{"compound": "rhombohedral Sc4YN5", "space_group": "R-3m, rhombohedral", "method": "PBEsol", "mean atomic volume [A^3/atom]": 12}
{"compound": "tetragonal Ba3RuCrO7", "space_group": "I4mm, tetragonal", "method": "PBE+U", "mean atomic volume [A^3/atom]": 15}
{"compound": "Pb2LaNbO6", "space_group": "C2/m", "system": "-0.5% biaxial strain in the (010) plane", "method": "MACE-MPA-0 (machine-learned potential)", "mean atomic volume [A^3/atom]": 16}
{"compound": "orthorhombic ZrW2TaSi8", "space_group": "C222, orthorhombic", "method": "PBE", "mean atomic volume [A^3/atom]": 15}
{"compound": "monoclinic Ge2SiN4", "space_group": "P21/m, monoclinic", "system": "-1.6% biaxial strain in the (010) plane", "method": "PBE", "mean atomic volume [A^3/atom]": 12}
{"compound": "1T-HfSe2", "system": "-1.5% biaxial strain in the (0001) plane", "method": "CHGNet 0.3.0+D3(BJ) (machine-learned potential)", "mean atomic volume [A^3/atom]": 24}
{"compound": "monoclinic HfZrSe4", "space_group": "Pc, monoclinic", "system": "+1% biaxial strain in the (010) plane", "method": "PET-OMat-S (machine-learned potential)", "mean atomic volume [A^3/atom]": 24}
{"compound": "cubic GeS", "space_group": "F-43m, cubic", "method": "rev-vdW-DF2", "mean atomic volume [A^3/atom]": 28, "expt.": "GeS (Pnma): volume = 20.54 Å³/atom (diffraction)"}
{"compound": "tetragonal BaSrZr2O6", "space_group": "P4/mmm, tetragonal", "method": "PBEsol", "remark": "doubtful", "mean atomic volume [A^3/atom]": 14}
{"compound": "orthorhombic TiPdSi2", "space_group": "Pmn21, orthorhombic", "system": "+1% uniaxial strain along [001]", "method": "PET-MAD-S 1.6 (machine-learned potential)", "mean atomic volume [A^3/atom]": 14}
{"compound": "Pd4SiGe3", "space_group": "Pm", "system": "at 10 GPa", "method": "r2SCAN", "mean atomic volume [A^3/atom]": 15}
{"compound": "trigonal SnSiGe2", "space_group": "P3m1, trigonal", "method": "GFN1-xTB (tight binding)", "mean atomic volume [A^3/atom]": 26}
{"compound": "MgHfO3", "space_group": "R3m", "method": "MACE-MPA-0 (machine-learned potential)", "mean atomic volume [A^3/atom]": 14}
{"compound": "monoclinic MnFe3", "space_group": "C2/m, monoclinic", "system": "at 2 GPa", "method": "PBE", "remark": "doubtful", "mean atomic volume [A^3/atom]": 11}
{"compound": "In3GaTe3Se", "space_group": "Immm", "method": "PBEsol", "mean atomic volume [A^3/atom]": 27}
{"compound": "hexagonal TaNbS2Te2", "space_group": "P-6m2, hexagonal", "system": "+3% biaxial strain in the (0001) plane", "method": "PBE+D3(BJ)", "mean atomic volume [A^3/atom]": 22}
{"compound": "rhombohedral Ga2TeSe", "space_group": "R3m, rhombohedral", "method": "PBE+D3(BJ)", "mean atomic volume [A^3/atom]": 27}
{"compound": "tetragonal NaCuSe", "space_group": "P4/nmm, tetragonal", "method": "RPBE", "mean atomic volume [A^3/atom]": 21, "expt.": "volume = 19.11 Å³/atom (diffraction)"}
{"compound": "orthorhombic Si5C4Ge", "space_group": "Imm2, orthorhombic", "system": "-2% uniaxial strain along [010]", "method": "PBEsol", "mean atomic volume [A^3/atom]": 12}
{"compound": "tetragonal Sn2GeC", "space_group": "P-4m2, tetragonal", "system": "-1% biaxial strain in the (001) plane", "method": "PET-OMat-S (machine-learned potential)", "mean atomic volume [A^3/atom]": 22}
{"compound": "chalcopyrite ZnSiAs2", "space_group": "I-42d", "method": "PET-OMat-S (machine-learned potential)", "mean atomic volume [A^3/atom]": 22}
{"compound": "trigonal WPt3SSe7", "space_group": "P3m1, trigonal", "method": "rev-vdW-DF2", "mean atomic volume [A^3/atom]": 21}
{"compound": "CdCl2-type NiCl2", "space_group": "R-3m", "method": "r²SCAN+rVV10", "mean atomic volume [A^3/atom]": 20, "expt.": "volume = 20.31 Å³/atom (diffraction)"}
{"compound": "rhombohedral PbGeAs2", "space_group": "R3m, rhombohedral", "method": "PBE+D3(BJ)", "mean atomic volume [A^3/atom]": 30}
{"compound": "cubic HfNiGe", "space_group": "F-43m, cubic", "system": "+2% biaxial strain in the (001) plane", "method": "r2SCAN", "mean atomic volume [A^3/atom]": 17}
{"compound": "Ir", "method": "PBE", "mean atomic volume [A^3/atom]": 15, "expt.": "volume = 14.15 Å³/atom (diffraction)"}
{"compound": "monoclinic Na2LiBi3S6", "space_group": "P2/m, monoclinic", "method": "PBE", "mean atomic volume [A^3/atom]": 23}
{"compound": "HgZnTe2", "space_group": "R3m", "method": "Stillinger-Weber (force field)", "mean atomic volume [A^3/atom]": 31}
{"compound": "orthorhombic CoNiB", "space_group": "Fmmm, orthorhombic", "method": "PBEsol", "mean atomic volume [A^3/atom]": 8}
{"compound": "tetragonal Ba2SrPbHf4O12", "space_group": "I4/mmm, tetragonal", "system": "-0.8% uniaxial strain along [100]", "method": "PET-OMat-S (machine-learned potential)", "mean atomic volume [A^3/atom]": 14}
{"compound": "orthorhombic CaTiO3", "space_group": "Pnma, orthorhombic", "system": "+0.5% uniaxial strain along [001]", "method": "PBEsol", "mean atomic volume [A^3/atom]": 11, "expt.": "unstrained CaTiO3 (Pnma): volume = 11.18 Å³/atom (298 K, diffraction)"}
{"compound": "orthorhombic TaNbP2", "space_group": "Fmm2, orthorhombic", "method": "PET-OMat-S (machine-learned potential)", "mean atomic volume [A^3/atom]": 16}